Calculated properties

Calculations on PbAg2GeO4 [I222] (under 12 GPa) with vdW-DF-C09 yield a direction-averaged hole mass m_h (harmonic mean) of 0.784 mₑ.

With LDA, we obtain for Sn5Te7 [P-3m1] (remark: doubtful: it includes the strain energy of another functional's geometry) a formation enthalpy of -0.2 eV per atom.

Calculations on InSbS3 [Cmc2_1] with SevenNet-l3i5+D3(BJ) (machine-learned potential) (remark: without LO-TO splitting) yield an ω_max(Γ) of 311 cm-1.

With PET-OMat-S (machine-learned potential), we obtain for Hg3Zn3S4Te2 [P3m1] a formation enthalpy of -0.3 eV per atom.

Calculations on BaMnOsO6 [P-31c] with r2SCAN (remark: doubtful) yield an energy relative to the P312 ordering of -0.627 meV/atom.

Calculations on VPtSe3Te [Cm] (+2% biaxial strain in the (100) plane) with HSE06+D3(BJ) yield a magnetic moment of 0.2 μ_B/atom.

Calculations on Fe2PtMnNi4 [P4/mmm] with MACE-MPA-0 (machine-learned potential) yield a formation enthalpy of -0.1 eV per atom.

With MS0, we obtain for Pd4Ni [I4/mmm] a computed band gap of 0.0 eV.

With r2SCAN, we obtain for TiTaCoSi2 [I-4m2] (remark: doubtful) a V/N of 15 Å³/atom.

With SCAN+rVV10, we obtain for bismuth diselenide (BiSe2) [Ibam] a density of electronic states g(E) within roughly 0.4 eV on either side of the Fermi level of 0.255 states/eV per atom.

With LDA, we obtain for RbOsOBr4 [C2/m] (remark: doubtful: the average over energy may be far from the value at the Fermi level itself, and can even change the other way) a density of electronic states g(E) within roughly 0.2 eV on either side of the Fermi level of 0.975 states/eV per atom.

With PBEsol, we obtain for CaNi4In2Sn [R-3m] a B_0 of 49 GPa.

With GFN1-xTB (tight binding), we obtain for In4GaP4Bi [R3m] (-3% biaxial strain in the (0001) plane) a V/N of 27 Å³/atom.

Calculations on ordered CdHf0.5Ti0.5O3 [R3] (uniaxial [0001] strain of -3%) with HSE06 (remark: doubtful) yield a direction-averaged hole mass m_h (harmonic mean) of 1.436 mₑ.

With WC, we obtain for CuSbAs2 [I-42d] (biaxially strained by +3% in the (001) plane) a density of electronic states g(E) within roughly 0.2 eV on either side of the Fermi level of 0.175 states/eV per atom.

Calculations on C5H5BrClN [Pca2_1] (under 0.5 GPa) with HSE06+D3(BJ) yield a V/N of 12 Å³/atom. Measurements on C5H5BrClN (Pca21) at ambient pressure find a volume of 12.89 Å³/atom (297 K, diffraction).

With N12, we obtain for SrCa2MoN4 [Pmn2_1] (under 8 GPa) a direction-averaged hole mass m_h (harmonic mean) of 1.834 mₑ.

With SOGGA11, we obtain for ScFeC2 [Amm2] a density of electronic states g(E) within roughly 0.2 eV on either side of the Fermi level of 0.590 states/eV per atom, a Fermi-surface average of v_F of 2.243 10⁵ m/s, a spin polarisation near the Fermi level of -24.57 % and a largest atomic spin magnetic moment of 0.924 μ_B.

Calculations on La2ScAlSe6 [Fm-3m] with r2SCAN yield a direction-averaged hole mass m_h (harmonic mean) of 0.413 mₑ.

With vdW-DF-cx, we obtain for ZnCrSi4O10 [P4/ncc] a largest atomic spin magnetic moment of 3.679 μ_B.

Calculations on Hf3NbO8 [P-4m2] (biaxially strained by -2.25% in the (001) plane, cell otherwise fixed) with MS2 (remark: doubtful: the average over energy may be far from the value at the Fermi level itself, and can even change the other way) yield a density of electronic states g(E) within roughly 0.4 eV on either side of the Fermi level of 0.328 states/eV per atom.

Calculations on MgCu2SnS4 [I-42m] with r2SCAN yield a V/N of 21 Å³/atom.

Calculations on Cd6Se4TeS [C222] with LDA yield a V/N of 27 Å³/atom.

With HSE06, we obtain for CuSiAsS [R3m] a formation enthalpy of -0.4 eV per atom.

Calculations on CaLu2O4 [Fd-3m] with PBEsol yield an electron effective mass m* of 0.39 mₑ.

With PBEsol, we obtain for ZrVFe3Co [R3m] (remark: doubtful) a V/N of 12 Å³/atom.

Calculations on Ta2SnS4Se2 [P3m1] (+1.2% biaxial strain in the (0001) plane) with r2SCAN+rVV10 yield a density of electronic states g(E) within roughly 0.2 eV on either side of the Fermi level of 0.656 states/eV per atom.

Calculations on C6H2B2F2Se4 [P-1] with HSE06+D3(BJ) yield a lowest q = 0 optical phonon frequency ν_opt (minus sign if imaginary) of 29.52 cm-1.

With r2SCAN, we obtain for AuMnO2 [R-3m] a mass per unit volume of 9.439 g/cm^3, an average nearest-neighbor distance ⟨d_NN⟩ of 2.039 Å, a lattice constant a of 3.078 Å and a mean Mn-site bond distance (CN = 6) of 2.032 Å.

Calculations on Cd2SnZn2Te5 [Cc] with PBEsol yield an electron effective mass m* of 0.25 mₑ.

Calculations on barium chromate (BaCrO4) [I4_1/a] (uniaxial [100] strain of -1%) with PET-MAD-S 1.6 (machine-learned potential) yield a strain-induced change in total energy of 0.185 meV/atom and a uniaxial normal stress (compression negative) of -0.354 GPa.

With HSE06, we obtain for CsSrCO3F [P-6m2] (biaxially strained by -3% in the (11-20) plane, cell otherwise fixed) an electron effective mass m* of 0.52 mₑ.